Calculations on AsTe (Fm-3m) with r2SCAN+rVV10 yield a V/N of 25.4 Å³ per atom.
With DFT (r2SCAN), we obtain for Na$_3$CuGa$_4$Si$_8$O$_{24}$ (P2, no. 3) a V/N of 10.4 Å³ per atom.
With r2SCAN+rVV10, we obtain for KTi4O3N2 (P-6m2) a V/N of 10.6 Å³ per atom.
Calculations on AgAlP$_2$S$_6$ (P2$_1$, no. 4) with r2SCAN+rVV10 yield a V/N of 20.3 Å³ per atom.
Calculations on Cr$_3$B$_2$ (Cmmm, no. 65) (no spin) with DFT (r2SCAN) yield a V/N of 8.9 Å³ per atom.
Calculations on Ba3(O2)7 (C2/m) with r2SCAN+rVV10 yield a V/N of 16.7 Å³ per atom.
Calculations on LuBiS$_3$ (Pnma, no. 62) with r2SCAN+rVV10 yield a V/N of 23.8 Å³ per atom.
In the lab, NaMnSi2O6 (C2/c) shows a volume of 10.60 Å³/atom (diffraction). With DFT (r2SCAN), we obtain for NaMnSi2O6 (C2/c) a V/N of 10.6 Å³ per atom.
With DFT (r2SCAN), we obtain for Sc4Ti3WN8 (R-3m) a V/N of 10.3 Å³ per atom.
With DFT (r2SCAN), we obtain for Au$_2$MoO$_4$ (P4$_2$/mcm, no. 132) a V/N of 16.1 Å³ per atom.
With DFT (r2SCAN), we obtain for MgHfAs$_2$ (P$\bar{3}$m1, no. 164) a V/N of 20.5 Å³ per atom.
Calculations on YbTi$_8$O$_6$ (C2/m, no. 12) with DFT (r2SCAN) yield a V/N of 12.8 Å³ per atom.
With hybrid DFT (HSE06), we obtain for Ag$_2$Cd$_2$P$_3$S$_9$ (R32, no. 155) a V/N of 25.8 Å³ per atom.
Calculations on ordered Cs$_{0.5}$Na$_2$Li$_{0.5}$Lu$_4$YO$_9$ (C2/m, no. 12) with DFT (r2SCAN) yield a V/N of 15.3 Å³ per atom.
With DFT (r2SCAN), we obtain for Fe$_3$Co$_2$As$_4$ (P4$_2$/m, no. 84) a V/N of 14.7 Å³ per atom.
Calculations on BeGaAsTe (P222$_1$, no. 17) with r2SCAN+rVV10 yield a V/N of 22.5 Å³ per atom.